DFT results

Compound, Symmetry, Case, Functional, Remark, Result, lab value
Nb₂MoWS₄Se₄, Pm, -, rVV10, -, formation energy from the elements -0.84 eV/atom, -
YScAl₂O₆, R3, -, DFT (PBEsol), -, "energy of mixing ΔE_mix (reference states: ScAlO₃ and YAlO₃, both in space group R32) -16.10 meV atom⁻¹", -
BN (boron nitride), -, two-dimensional structure, SevenNet-0 (machine-learned potential), -, average in-plane Young's modulus Y2D 198.5 N/m, -
Pb2CGe, R3m, "(11-20) surface, 4.0 Å film", DFT (PBEsol), -, E_surf 0.48 J/m^2, -
Ga3AlO6, Cm, "neutral Ga-on-Al antisite, 40-atom cell", BLYP+D3, -, computed maximum gap around the Fermi energy 2.666 eV; computed E_gap (HOMO-LUMO) 2.666 eV, "Al0.5Ga1.5O3 (alloy, monoclinic beta, C2/m): band gap 5.15 eV (film, XPS energy loss onset)"
AlBN2, R3m, "(11-20) surface, 5.7 Å film", DFT (PBEsol), -, computed energy gap 2.61 eV, -
MnNiSeTe, P3m1, "(11-20) surface, 7.8 Å film", DFT (PBEsol), doubtful, workfunction 4.82 eV, -
Ti₃SeS₂, Cm, "(010) surface, t_film = 9.8 Å", DFT (PBEsol), -, workfunction 3.71 eV, -
Sc3AlN4, C2/m, -, r2SCAN+D3(BJ), -, computed energy gap 0.68 eV, -
AuAg3, Pmmn, -, PET-OMat-S (machine-learned potential), -, V/N 17.8 A^3/atom, -
quartz (silica), P3₂21, "(0001) surface, t_film = 18.4 Å", DFT (PBE), doubtful, mean distance to the closest neighbouring atom 1.622 angstrom, -
zinc-blende Si₀.₅Ge₀.₅, -, "(110) surface, 11.8 Å thick hydrogen-passivated film", HSE06@PBE, -, IP 4.79 eV, -